Simulation summary

HSE06@PBE predicts that zincblende MgTe has a calculated smallest direct gap of 3.241 eV. As measured, MgTe (F-43m) has a band gap of 3.6 eV.
DFT-HSE06 predicts that CdSc2SiO6 [R3, #146] has a calculated smallest direct gap of 5.421 eV.
DFT-r2SCAN gives CsLuCdSe3 [Cmcm, #63] (fixed CsLuCdTe3 cell) a calculated smallest direct gap of 2.355 eV.
DFT-r2SCAN gives AuVO3 [R-3, #148] a calculated smallest direct gap of 0.689 eV.
DFT-r2SCAN gives Tl2GeSe3 [P-1, #2] a calculated smallest direct gap of 1.273 eV. Experimentally, it has a band gap of 1.7 eV (triclinic).
DFT (LDA) gives Hg3Mg5S7Se [P3m1] (+2% biaxial strain in the (0001) plane, other dimensions held) a calculated smallest direct gap of 0.703 eV.
GLLB-SC gives Sc2Ga4AlInO12 [C2, #5] (uniaxial strain ε = +2% along [100]) a calculated smallest direct gap of 5.353 eV.
DFT-PBEsol gives Pb7S5SeTe [R3m, #160] a calculated smallest direct gap of 0.270 eV.